DFT results

formula  symmetry  case  method  remark  result  experimental value
B2CTe  -  sheet, two layers, turned 180°, B over B  DFT (LDA)  doubtful  work function 3.2 eV  -
CuAu-ordered GaAs₀.₅P₀.₅  -  superlattice with 1/1 periodicity  PBE+D3(BJ)  -  calculated band gap 1.1 eV  GaAs0.5P0.5 (alloy, F-43m): band gap 2.0 eV (300 K)
ordered ScTa₀.₅Nb₀.₅O₄  Pmmm, No. 47  superlattice with 1/1 periodicity  DFT-PBE  -  volume 12 Å³/atom  -
InGaSe2  -  sheet  PBEsol+D3(BJ)  doubtful  electron affinity 4.1 eV  -
SnSiGe2  P-4m2  -  DFT-r2SCAN  doubtful: the gap is so narrow that the bands may be crossed or inverted  calculated band gap 0.1 eV  -
MoNbSSe₃  Pmm2, No. 25  -  r2SCAN+rVV10  -  formation energy -0.9 eV/atom  -
ordered In₀.₅Al₀.₂₅Ga₀.₂₅S₀.₂₅Se₀.₇₅  P3m1, No. 156  superlattice with 2/2 periodicity  PBE+D3(BJ)  -  formation energy -0.6 eV/atom  -
ordered Ta₀.₅Nb₀.₅As₀.₅P₀.₅  Imm2, No. 44  superlattice with 3/3 periodicity  DFT-PBEsol  -  formation energy -0.9 eV/atom  -
AsBiSe₂Te  -  two-dimensional structure, bilayer, 180° twist, Te on top of Se  PET-OMat-S+D3(BJ) (machine-learned potential)  -  binding energy of the two layers 0.210 J/m²  -
InSe  -  two-dimensional structure, bilayer, 180° twist, Se on top of In  DFT-HSE06  -  calculated band gap 1.8 eV  -
Bi₂Te₃  -  two-dimensional structure  rev-vdW-DF2  -  ionization energy 5.6 eV  -
SnTe2  -  sheet, two layers, turned 180°, Te over Sn  PBE+D3(BJ)  doubtful  density of states within about 0.2 eV of the Fermi level 0.482 states/eV per atom  -